{"formula": "cubic rubidium potassium thallium fluoride Rb2KTlF6", "sg": "Fm-3m", "xc": "HSE06", "calculated band-gap energy [eV]": 5.76}
{"formula": "tetragonal Cd2SiO4", "sg": "I-42m", "xc": "r2SCAN", "calculated band-gap energy [eV]": 2.25}
{"formula": "monoclinic KAsS2", "sg": "Cc", "xc": "HSE06", "calculated band-gap energy [eV]": 2.77}
{"formula": "Ba2TiSi2O8", "sg": "P4bm", "xc": "GW (G₀W₀@r²SCAN)", "calculated band-gap energy [eV]": 7.06}
{"formula": "monoclinic NbO2Br", "sg": "P2_1/m", "xc": "HSE06+D3", "calculated band-gap energy [eV]": 2.79}
{"formula": "orthorhombic potassium gold telluride KAuTe", "sg": "Pmma", "xc": "HSE06", "calculated band-gap energy [eV]": 1.25}
{"formula": "GaAsP2O8", "sg": "C2/c", "xc": "G0W0 with spin-orbit coupling", "calculated band-gap energy [eV]": 7.35}
{"formula": "orthorhombic BiAlTeO6", "sg": "Pna2_1", "xc": "HSE06", "calculated band-gap energy [eV]": 4.59}
{"formula": "rhombohedral PbMg(CO3)2", "sg": "R32", "xc": "HSE06", "calculated band-gap energy [eV]": 5.48}
{"formula": "orthorhombic K3SbS4", "xc": "HSE06", "calculated band-gap energy [eV]": 3.39}
{"formula": "Ca2ZnN2", "sg": "I4/mmm", "xc": "HSE06", "calculated band-gap energy [eV]": 1.65, "measured": "optical gap = 1.6 eV (roughly, an indirect gap, at 300 K, by diffuse reflectance, on a polycrystal)"}
{"formula": "rhombohedral BaPtHI", "sg": "R3m", "xc": "HSE06", "calculated band-gap energy [eV]": 3.77}
{"formula": "rhombohedral In2Zr(BO3)2", "sg": "R-3", "xc": "HSE06", "calculated band-gap energy [eV]": 2.76}
{"formula": "demicheleite-(Cl) (BiSCl)", "xc": "HSE06", "calculated band-gap energy [eV]": 2.96, "measured": "band gap = 1.9 eV (powder)"}
{"formula": "rhombohedral strontium gallium niobium oxide Sr2GaNbO6", "sg": "R-3m", "xc": "DD-r²SCANH with spin-orbit coupling", "calculated band-gap energy [eV]": 4.46, "measured": "Sr2GaNbO6 (I4/m): band gap = 3.8 eV (powder, diffuse reflectance)"}
{"formula": "orthorhombic lutetium yttrium aluminum oxide LuYAl2O6", "sg": "Pmc2_1", "xc": "r2SCAN", "calculated band-gap energy [eV]": 6.46}
{"formula": "half-Heusler ScRhTe", "case": "start: r²SCAN", "xc": "GW (G₀W₀@r²SCAN)", "calculated band-gap energy [eV]": 0.73}
{"formula": "LiTcN2", "sg": "P63/mmc", "xc": "r2SCAN", "calculated band-gap energy [eV]": 0.33}
{"formula": "Tl3SeI", "sg": "R-3", "xc": "HSE06", "calculated band-gap energy [eV]": 1.34}
{"formula": "orthorhombic sodium yttrium titanium oxide NaYTiO4", "sg": "Pnma", "xc": "HSE06", "calculated band-gap energy [eV]": 4.41}
{"formula": "monoclinic Sr4Re7O28Cl", "sg": "P2", "xc": "HSE06", "calculated band-gap energy [eV]": 4.04}
{"formula": "tetragonal KAlSiTe4", "sg": "P4/nbm", "xc": "DD-r²SCANH with spin-orbit coupling", "calculated band-gap energy [eV]": 1.99}
{"formula": "CsSiCl3", "sg": "R3m", "xc": "GW (G₀W₀@r²SCAN)", "calculated band-gap energy [eV]": 4.39}
{"formula": "trigonal lutetium hydride LuH", "sg": "P-3m1", "xc": "r2SCAN", "calculated band-gap energy [eV]": 0.00}
{"formula": "orthorhombic molybdenum selenide MoSe2", "sg": "Pnnm", "xc": "HSE06", "calculated band-gap energy [eV]": 0.00, "measured": "MoSe2 (layer-type, P63/mmc): band gap = 1.1 eV"}
{"formula": "tetragonal barium calcium lanthanum selenide Ba3CaLa8Se16", "sg": "P-4", "xc": "HSE06", "calculated band-gap energy [eV]": 2.59}
{"formula": "orthorhombic thallium barium iodide TlBaI3", "sg": "Pnma", "xc": "r²SCAN+rVV10", "calculated band-gap energy [eV]": 3.28}
{"formula": "rhombohedral Nb2Zn3Ga3 intermetallic", "sg": "R-3m", "xc": "r2SCAN", "calculated band-gap energy [eV]": 0.00}
{"formula": "cubic cesium niobium technetium oxide Cs2Nb3TcO12", "sg": "P2_13", "xc": "r2SCAN", "calculated band-gap energy [eV]": 2.20}
{"formula": "Cs2(ClO4)Br", "sg": "I-42m", "xc": "HSE06", "calculated band-gap energy [eV]": 5.26}
{"formula": "orthorhombic cesium copper zirconium telluride CsCuZrTe3", "sg": "Cmcm", "xc": "HSE06", "calculated band-gap energy [eV]": 0.27}
{"formula": "orthorhombic NaSb3O4I2", "sg": "Amm2", "xc": "G0W0 with spin-orbit coupling", "calculated band-gap energy [eV]": 2.39}